Computed values

Within r2SCAN meta-GGA, FeNi9Ga2 in P4/mmm, No. 123 is found to have a shear modulus of 98.9 GPa, a Young's modulus of 256 GPa, a Poisson ratio of 0.29, a density of 9.10 g/cm³, a hydrostatic bulk modulus of 205 GPa and a universal anisotropy index of 0.94. Within r2SCAN meta-GGA, Sc3Hf5N8 in R-3m, No. 166 is found to have a shear modulus of 187 GPa, a Young's modulus of 451 GPa, a Poisson ratio of 0.20, a density of 10.3 g/cm³, a hydrostatic bulk modulus of 254 GPa and a universal anisotropy index of 0.05. Experimentally, CuAl (body-centred orthorhombic) has a Young's modulus of 138 GPa. Experimentally, CuAl (body-centered orthorhombic) has a density of 5.13 g/cm³. CuAl in Pmma, No. 51 was studied in r2SCAN meta-GGA, where its shear modulus equals 69.0 GPa, its Young's modulus equals 177 GPa, its Poisson ratio equals 0.28, its density equals 5.79 g/cm³, its hydrostatic bulk modulus equals 133 GPa and its universal anisotropy index equals 0.22. In experiments on Be4TeO7 (F-43m), the density is 4.2 g/cm³ (cubic, powder, measured density). Within r2SCAN meta-GGA, Be4TeO7 in F-43m is found to have a shear modulus of 122 GPa, a Young's modulus of 305 GPa, a Poisson ratio of 0.25, a density of 4.20 g/cm³, a hydrostatic bulk modulus of 201 GPa and a universal anisotropy index of 0.36. Experiment gives TeO3 (amorphous, α) a density of 5.075 g/cm³ (289 K). Within r2SCAN+rVV10, TeO3 in C2/m is found to have a shear modulus of 30.8 GPa, a Young's modulus of 79.0 GPa, a Poisson ratio of 0.28, a density of 5.39 g/cm³, a hydrostatic bulk modulus of 34.5 GPa and a universal anisotropy index of 5.9. Within r2SCAN meta-GGA, Ta2Co2Ir in P4/mbm, No. 127 is found to have a shear modulus of 130 GPa, a Young's modulus of 334 GPa, a Poisson ratio of 0.29, a density of 15.9 g/cm³, a hydrostatic bulk modulus of 260 GPa and a universal anisotropy index of 0.08. SrAg4 in I4/mmm, No. 139 was studied in r2SCAN meta-GGA, where its shear modulus equals 12.2 GPa, its Young's modulus equals 34.3 GPa, its Poisson ratio equals 0.40, its density equals 7.46 g/cm³, its hydrostatic bulk modulus equals 54.9 GPa and its universal anisotropy index equals 0.90. Within r2SCAN meta-GGA, NbNiRuPt in Pmmm, No. 47 is found to have a shear modulus of 135 GPa, a Young's modulus of 346 GPa, a Poisson ratio of 0.28, a density of 13.2 g/cm³, a hydrostatic bulk modulus of 261 GPa and a universal anisotropy index of 0.40. Within r2SCAN+rVV10, HfTe2 in R-3m, No. 166 is found to have a shear modulus of 14.5 GPa, a Young's modulus of 36.5 GPa, a Poisson ratio of 0.26, a density of 7.56 g/cm³, a hydrostatic bulk modulus of 23.4 GPa and a universal anisotropy index of 4.6. C13H11FO4 in P-1, No. 2 was studied in r2SCAN+rVV10, where its shear modulus equals 6.3 GPa, its Young's modulus equals 16.4 GPa, its Poisson ratio equals 0.30, its density equals 1.53 g/cm³, its hydrostatic bulk modulus equals 12.1 GPa and its universal anisotropy index equals 4.7. Within r2SCAN+rVV10, AlSiAsSe in P3m1, No. 156 is found to have a shear modulus of 20.3 GPa, a Young's modulus of 50.6 GPa, a Poisson ratio of 0.25, a density of 3.61 g/cm³, a hydrostatic bulk modulus of 24.3 GPa and a universal anisotropy index of 6.6. RbIn3Cr2O8(OH)6 in R-3m, No. 166 was studied in r2SCAN meta-GGA, where its shear modulus equals 26.6 GPa, its Young's modulus equals 64.7 GPa, its Poisson ratio equals 0.22, its density equals 3.96 g/cm³, its hydrostatic bulk modulus equals 34.7 GPa and its universal anisotropy index equals 0.75. åkermanite-type Sr2CuSi2O7 was studied in r2SCAN meta-GGA, where its shear modulus equals 43.7 GPa, its Young's modulus equals 114 GPa, its Poisson ratio equals 0.30, its density equals 4.05 g/cm³, its hydrostatic bulk modulus equals 95.3 GPa and its universal anisotropy index equals 0.21. When RbN3 (I4/mcm) is measured, the density is 2.79 g/cm³ (tetragonal, 298 K) and the bulk modulus is 18.4 GPa (295 K, in-situ high-pressure X-ray diffraction). Within r2SCAN meta-GGA, alpha-RbN3 is found to have a shear modulus of 10.4 GPa, a Young's modulus of 26.8 GPa, a Poisson ratio of 0.29, a density of 2.84 g/cm³, a hydrostatic bulk modulus of 20.9 GPa and a universal anisotropy index of 0.17. BiCrIrO6 in P42nm, No. 102 was studied in r2SCAN+U, where its shear modulus equals 84.3 GPa, its Young's modulus equals 220 GPa, its Poisson ratio equals 0.30, its density equals 8.77 g/cm³, its hydrostatic bulk modulus equals 182 GPa and its universal anisotropy index equals 2.6. Within r2SCAN meta-GGA, HfRhSn in P-62c is found to have a shear modulus of 71.8 GPa, a Young's modulus of 188 GPa, a Poisson ratio of 0.31, a density of 11.9 g/cm³, a hydrostatic bulk modulus of 160 GPa and a universal anisotropy index of 0.21. SnMoO2 in P2/c, No. 13 was studied in r2SCAN+U, where its shear modulus equals 39.9 GPa, its Young's modulus equals 108 GPa, its Poisson ratio equals 0.36, its density equals 6.75 g/cm³, its hydrostatic bulk modulus equals 121 GPa and its universal anisotropy index equals 1.0. BaFe2Se4 in I4/m was studied in r2SCAN meta-GGA, where its shear modulus equals 13.4 GPa, its Young's modulus equals 34.5 GPa, its Poisson ratio equals 0.29, its density equals 5.14 g/cm³, its hydrostatic bulk modulus equals 27.2 GPa and its universal anisotropy index equals 2.5. TiCu4Ag in F-43m, No. 216 was studied in r2SCAN meta-GGA, where its shear modulus equals 68.5 GPa, its Young's modulus equals 179 GPa, its Poisson ratio equals 0.31, its density equals 8.62 g/cm³, its hydrostatic bulk modulus equals 153 GPa and its universal anisotropy index equals 0.08. Within r2SCAN meta-GGA, Ba3CoON2 in P4/mmm is found to have a shear modulus of 30.9 GPa, a Young's modulus of 80.1 GPa, a Poisson ratio of 0.30, a density of 5.61 g/cm³, a hydrostatic bulk modulus of 64.8 GPa and a universal anisotropy index of 0.27. Within r2SCAN meta-GGA, NiCuSb2 in P-3m1, No. 164 is found to have a shear modulus of 43.1 GPa, a Young's modulus of 113 GPa, a Poisson ratio of 0.31, a density of 8.31 g/cm³, a hydrostatic bulk modulus of 102 GPa and a universal anisotropy index of 0.11. Within r2SCAN meta-GGA, Hf3GeN in Cmcm, No. 63 is found to have a shear modulus of 102 GPa, a Young's modulus of 259 GPa, a Poisson ratio of 0.26, a density of 12.8 g/cm³, a hydrostatic bulk modulus of 180 GPa and a universal anisotropy index of 0.49. RhPdAs in P-62m, No. 189 was studied in r2SCAN meta-GGA, where its shear modulus equals 54.8 GPa, its Young's modulus equals 150 GPa, its Poisson ratio equals 0.37, its density equals 10.6 g/cm³, its hydrostatic bulk modulus equals 188 GPa and its universal anisotropy index equals 0.50. Ag2CuAlTe4 in I-4, No. 82 was studied in r2SCAN+rVV10, where its shear modulus equals 4.8 GPa, its Young's modulus equals 13.9 GPa, its Poisson ratio equals 0.46, its density equals 5.89 g/cm³, its hydrostatic bulk modulus equals 53.2 GPa and its universal anisotropy index equals 12.